triclinic Ga8In3GdClF35 (space group P1) / r²SCAN (remark: the magnetic order is undecided) / maximum on-site magnetic moment: 6.82 μ_B / net magnetization: 0.13 T / energy of the lowest non-ferromagnetic order relative to the ferromagnetic state: 0.0 meV per magnetic atom
(111)-oriented orthorhombic Ir2LaB2 surface (space group Fddd) / r²SCAN / work function: 2.59 eV
cubic Fe2VSc (space group Fm-3m), compare: elements / DFT-LDA / V_0 (LDA): 12.19 A^3/atom / energy of formation ΔE_f (DFT-LDA): -0.145 eV/atom / largest atomic magnetic moment in the local density approximation: 0.00 μ_B
ilmenite-type TiZnO3 / r²SCAN+U, scaled to measurement / Mn²⁺ emission energy (r2SCAN+U): 1.74 eV
Li2B3C3 (space group P63/mcm) / GGA-PBEsol / modulus of rigidity: 79 GPa / modulus of elasticity: 198 GPa
Co7Al (space group Fm-3m), (211) surface / r²SCAN / γ_surf: 2.54 J m-2
hexagonal Ti3Zr6Au2N8 (space group P63/mmc) / r²SCAN / density: 8.36 g/cm^3 / formation energy ΔE_cp relative to the most competing phases: 138 meV per atom / E_coh: 6.52 eV/atom / electronic density of states at the Fermi level N(E_F): 0.23 per eV per atom
Sr12Ca4BiAs3Te10 (space group R3m) / HSE / calculated bandgap: 1.62 eV
(10-11)-oriented hexagonal RhSi surface (space group P63/mmc) / r²SCAN / work function: 4.55 eV
m-ZrLi2O3 / HSE / calculated direct gap E_g^dir: 5.52 eV / calculated energy gap including spin-orbit interaction: 5.52 eV; vs measured: smallest direct gap = 5.5 eV (powder, UV-vis diffuse reflectance)
monoclinic MoV4C4 (space group P21/c) / r²SCAN / average volume per atom: 10.1 A^3/atom
rhombohedral PdCa4O6 (space group R-3c) / r²SCAN / formation energy: -2.54 eV/atom